First-principles data

Within HSE03, tau-MnAl (P4/mmm) (-2.4% biaxial strain in the (110) plane, other dimensions held) (remark: doubtful) is found to have an E(ε) − E(0) of 12.64 meV/atom and a mean biaxial stress (tension positive) of -5.680 GPa.

Within PBEsol, CdZn4SSe4 (R3m) is found to have an orientationally averaged effective hole mass (harmonic average) of 0.306 m_0, a G_VRH of 25.53 GPa, a Hill-averaged Young's modulus of 67.53 GPa, a C11 of 101.8 GPa and a C12 of 44.22 GPa.

Within SevenNet-l3i5 (machine-learned potential), Sn4GeSi3 (R3m) (+4.5% shear strain between [1-100] and [0001]) (remark: without LO-TO splitting) is found to have an ω_max(Γ) of 400 cm^-1.

AgIn2AsS2 (I-4m2) (at 2 GPa) was studied in GW (G0W0 from HSE06), where its calculated E_gap equals 0.99 eV.

La2Cr4SiGe3C2 (I4mm) was studied in LDA+SOC, where its net spin moment equals 0.28 μB/atom.

InGa4N5 (Imm2) was studied in rMGGAC, where its calculated direct band gap equals 1.585 eV. Experimentally, InGa4N5 (alloy, P63mc) has a band gap of 2.66 eV (film, 45 nm, band-edge photoluminescence peak).

Within MACE-MPA-0 (machine-learned potential), CoPtCu (Imm2) is found to have an enthalpy of formation of -0.03 eV per atom.

Within MS-B86bl, CsY2TlSe4 (P-6m2) (+0.5% uniaxial strain along [0001]) is found to have a calculated direct band gap of 2.768 eV.